Formula	Symmetry	System	Theory	Remark	Computed band gap [eV]	experiment
In2Al6Sb5As3	P3m1	-1.5% biaxial strain in the (0001) plane	HSE06 hybrid DFT	doubtful: the run may have ended in a false, metastable or unconverged electronic or spin state	0.33	-
Ta5CoSi2	P-4m2	-	r2SCAN meta-GGA	-	0.00	-
zinc hexafluorotitanate (ZnTiF6)	Fm-3m	-	HSE06 hybrid DFT	-	6.75	-
Pt2CuAl4	C2/m	-	DFT (PBEsol)	-	0.00	-
La2NiAlO6	R-3	-	HSE12	doubtful: the run may have ended in a false, metastable or unconverged electronic or spin state	0.00	-
RbBiS2	R3m	-	r2SCAN meta-GGA	-	1.64	RbBiS2 (R-3m): band gap 1.36 eV (300 K, thermal gap)
carbon dioxide (CO2)	C2/c	P = 1.5 GPa	rVV10	-	6.16	-
PtMo2Te3Se3	R3	-	r²SCAN+rVV10	-	0.00	-
CdBiO2F	P21/m	-	DD-r²SCANH	-	4.63	-
Li2HgSiS3Se	Cm	Cm order with 50% unlike pairs	r2SCAN meta-GGA	-	2.42	-
C2HgN2Se2	C2/m	at the lattice parameters of C2HgN2S2	HSE06+D3	-	2.88	-
MoPt5Cu4	P4/mmm	+2% (001) biaxial strain	DFT-LDA	-	0.00	-
MgCd2SnO4	Imm2	-	DFT-LDA	-	0.00	-
Mo2Al3	I4/mmm	+1.2% (001) biaxial strain	PBEsol+DMFT	-	0.00	-
AuVF6	R-3	uniaxial strain ∥ [0001]: +1%	M05-2X	-	5.10	-
TiAl2	I41/amd	(001) plane strained biaxially by +1.5%, remaining dimensions unchanged	r2SCAN meta-GGA	-	0.00	-
CdI2-type palladium ditelluride	-	sheared by +0.75% between the [0001] and [1-100] axes	r2SCAN meta-GGA	-	0.00	unstrained PdTe2 (P-3m1): band gap 0 eV (a metal, no gap)
C14H8N2	P21	at 3 GPa	rVV10	doubtful: this method may have relaxed the cell to another structure than the given one	2.09	-
CrVHfN3	P3m1	-	DFT (PBEsol)	-	0.00	-
AlB4Sb5	Imm2	-	r2SCAN meta-GGA	-	0.28	-
YOBr	P4/nmm	on the lattice of SbOBr	HSE06+D3	-	5.91	-
ScZr4TiGe4	P4/m	-	HSE06 hybrid DFT	-	0.00	-
SrYAgSe3	Cmcm	(100) plane strained biaxially by +1.5%, remaining dimensions unchanged	r2SCAN meta-GGA	-	1.79	-
Zr4Ni5Pt3Sn4	P-43m	-	HSE06 hybrid DFT	-	0.00	-
Pd2Te	P63/mmc	-	r²SCAN+rVV10	-	0.00	-
scheelite hafnium germanate	-	+2.4% (110) biaxial strain	r²SCAN0	-	7.13	-
MnPt5Ga4	P4/mmm	-	HSE06 hybrid DFT	-	0.00	-
C22H2F10O2S3	P-1	-	rVV10	-	1.79	-
Pb2SiGe2	R3m	at the lattice parameters of Sn2SiGe2	DFT (PBEsol)	-	0.00	-
Ba2LaSbO6	P4/mmm	-	DFT-LDA	-	0.00	-
In2TiBr2I4	C2/m	-	HSE06 hybrid DFT	-	1.60	-
C4H9PO4S	Pc	uniaxial strain ∥ [001]: +3%	r²SCAN0	-	6.39	-